{"compound": "Ag3SiF7", "space_group": "Cm", "method": "LDA", "remark": "doubtful", "hole effective mass (harmonic mean over directions) [mₑ]": 2.919}
{"compound": "Zn2Hg2Se3Te", "space_group": "P3m1", "method": "PBEsol", "elastic stiffness coefficient c44 [GPa]": 15.62, "Poisson's ratio from the Hill-averaged bulk and shear moduli": 0.346, "longitudinal acoustic velocity (polycrystalline average) [km/s]": 3.339, "polycrystalline shear wave velocity [km/s]": 1.620, "Debye temperature from elastic wave velocities [K]": 180.9}
{"compound": "Cu2SiO4", "space_group": "I-42d", "method": "HSE06", "remark": "doubtful", "mean atomic volume [Å3/atom]": 11}
{"compound": "Zr2GeSnO8", "space_group": "I-4", "method": "PET-MAD-S 1.6 (machine-learned potential)", "remark": "doubtful: the cell is unstable against strain in DFT", "elastic stiffness coefficient c11 [GPa]": -66.03, "elastic stiffness coefficient c12 [GPa]": 626.8, "elastic stiffness coefficient c13 [GPa]": 116.2, "elastic stiffness coefficient c33 [GPa]": 317.4, "elastic stiffness coefficient c44 [GPa]": 7.44}
{"compound": "TiMoNi", "space_group": "Fmmm", "method": "SevenNet-l3i5 (machine-learned potential)", "remark": "doubtful: it relaxed to a cell whose proportions differ from the given one's by over 8%", "lowest optical phonon frequency at Γ (imaginary shown as negative) [cm^-1]": 82.67}
{"compound": "InGa4Sb5", "space_group": "R3m", "system": "under 1.5 GPa", "method": "r2SCAN", "calculated E_g^dir [eV]": 0.217}
{"compound": "PdGa2", "space_group": "I4/mcm", "method": "r2SCAN+SOC", "mean atomic volume [Å3/atom]": 16}
{"compound": "ZnCd4SSe4", "space_group": "Imm2", "system": "applied [100]–[010] shear of +4.5%", "method": "PBEsol", "elastic strain energy [meV per atom]": 1.747, "shear stress [GPa]": 0.476}
{"compound": "spinel CdIn2O4", "system": "(110) plane strained biaxially by -2%", "method": "LMBJ", "calculated electronic band gap [eV]": 3.3}
{"compound": "RbNbO3", "space_group": "R3m", "measured": "RbNbO3 (P-1): volume = 17.24 Å³/atom (diffraction)", "method": "HSE06", "mean atomic volume [Å3/atom]": 14}
{"compound": "LiMg2AlTe4", "space_group": "I-42m", "system": "at 1.5 GPa", "method": "DD-RSH-CAM", "calculated electronic band gap [eV]": 3.7}
{"compound": "Ir2Te", "space_group": "P63/mmc", "method": "HISS", "calculated electronic band gap [eV]": 0.0}
{"compound": "SrPdAuSi2", "space_group": "I-4m2", "system": "uniaxial [110] strain of +2.4%", "method": "HSE06", "DOS within ~0.2 eV of E_F [states/eV per atom]": 0.337}
{"compound": "SnPt3Ge2", "space_group": "P6/mmm", "method": "LDA", "mean atomic volume [Å3/atom]": 18}
{"compound": "SrB2PtO6", "space_group": "R-3", "system": "(11-20) plane strained biaxially by +3%", "method": "PBEsol", "lowest optical phonon frequency at Γ (imaginary shown as negative) [cm^-1]": 101.2, "mean high-frequency relative permittivity": 4.519, "long-wavelength index of refraction (isotropic average)": 2.126}
{"compound": "V2MnIr2Ru", "space_group": "I4mm", "method": "PBEsol", "mean atomic volume [Å3/atom]": 13}
{"compound": "YNbO4", "space_group": "F-43m", "method": "PBEsol+D3(BJ)-ATM", "E_form [eV atom⁻¹]": -2.9}
{"compound": "Zr2NiSb", "space_group": "Amm2", "method": "r2SCAN", "DOS within ~0.2 eV of E_F [states/eV per atom]": 0.937, "Fermi velocity averaged over the Fermi surface [10⁵ m/s]": 2.284}
{"compound": "antifluorite Mg2C", "system": "(001) plane strained biaxially by +1.5%", "method": "r2SCAN", "low-frequency dielectric constant": 16}
{"compound": "Cu3Ir4Si2", "space_group": "P-3m1", "method": "r2SCAN", "E_form [eV atom⁻¹]": -0.3}
{"compound": "WPt5", "space_group": "P-62m", "system": "+1% uniaxial strain along [1-100]", "method": "OFR2", "DOS within ~0.2 eV of E_F [states/eV per atom]": 1.074, "elastic strain energy [meV per atom]": 1.207, "σ_uniaxial (tensile > 0) [GPa]": 2.634}
{"compound": "zircon-type LuPO4", "space_group": "I41/amd", "measured": "optical gap = 8.6 eV (host exciton creation energy)", "method": "sX-LDA", "calculated electronic band gap [eV]": 7.7}
{"compound": "La2Cu4Zn2GaSn", "space_group": "C222", "method": "LAK", "remark": "doubtful: it includes the strain energy of another functional's geometry", "E_form [eV atom⁻¹]": -0.3}
{"compound": "YCuO3", "space_group": "R-3c", "method": "HSEsol", "DOS within ~0.4 eV of E_F [states/eV per atom]": 0.173, "maximum zone-centre phonon frequency ω_max of the modelled cell [cm^-1]": 653.1}
{"compound": "YSc3In2N6", "space_group": "P2/m", "method": "rVV10", "E_form [eV atom⁻¹]": -1.2}
{"compound": "Pd3Al", "space_group": "Pm-3m", "method": "SCAN", "DOS within ~0.2 eV of E_F [states/eV per atom]": 0.770, "Fermi velocity averaged over the Fermi surface [10⁵ m/s]": 3.676}
{"compound": "CdI3", "space_group": "C2", "method": "r2SCAN", "calculated electronic band gap [eV]": 2.1}
{"compound": "InAl5As3P3", "space_group": "P3m1", "method": "PBEsol", "remark": "without LO-TO splitting", "highest optical phonon frequency at Γ [cm^-1]": 452}
{"compound": "AgTlSSe", "space_group": "I212121", "method": "LDA", "calculated electronic band gap [eV]": 0.0}
{"compound": "Ir4Ga3Zn", "space_group": "P4/mmm", "method": "r2SCAN", "E_form [eV atom⁻¹]": -0.4}
{"compound": "SrCd2Al3", "space_group": "P6/mmm", "method": "optB88-vdW", "DOS within ~0.2 eV of E_F [states/eV per atom]": 0.434}
{"compound": "HgNi", "space_group": "Pm-3m", "system": "(001) plane strained biaxially by -2.25%", "method": "HSE06", "calculated electronic band gap [eV]": 0.0}